First-principles data

| Compound | Space group | System | Functional | Remark | Result | observed |
|---|---|---|---|---|---|---|
| tetragonal MgMnPd6 intermetallic | No. 107 | (100) face, 5.8 Å film | r2SCAN meta-GGA | - | density of states within about 0.2 eV of the Fermi energy 0.652 states/eV per atom; spin polarization near the Fermi level -2.43 %; maximum local spin moment 4.252 Bohr magnetons | - |
| scheelite-type calcium molybdate | No. 88 | - | SCAN+rVV10 | - | theoretical max. energy gap near EF 3.743 eV; theoretical occupied-unoccupied gap 3.743 eV | band gap = 3.79 eV (tetragonal scheelite, powder, UV-vis diffuse reflectance) |
| Ba3SrNb2O9 | P-3m1 | Rb substituting for Ba (12-fold site), 1 in 9 | HSE06 hybrid DFT | doubtful: the k-mesh, or the interpolation on it, may be too coarse | theoretical occupied-unoccupied gap 0.035 eV | - |
| layered antiperovskite Na4OI2 | - | - | HSE06 hybrid DFT | - | theoretical max. energy gap near EF 3.658 eV; theoretical occupied-unoccupied gap 3.658 eV | - |
| rhombohedral potassium lanthanum tantalum oxide KLa2TaO6 | No. 146 | neutral oxygen monovacancy (4-fold site), 30-atom cell | HSE06 hybrid DFT | - | theoretical max. energy gap near EF 3.562 eV; theoretical occupied-unoccupied gap 1.285 eV | - |
| tetragonal tungsten trioxide | No. 129 | - | GGA-PBEsol | doubtful: two programs disagree under PBEsol | bulk modulus B 187 GPa | WO3 (P21/c): bulk modulus = 27 GPa |
| orthorhombic rubidium nickel arsenide Rb2NiAs2 | No. 63 | (100) face, 13.5 Å film | BEEF-vdW | - | E_vac − EF 2.80 eV | - |
| monoclinic HfPd2Au6 intermetallic | No. 12 | (001) face, 12.3 Å film | r2SCAN meta-GGA | - | average nearest-neighbor distance 2.820 Å; height difference between the highest and lowest nuclei in the film 10.32 Å; shortest interatomic distance d_min 2.763 Å | - |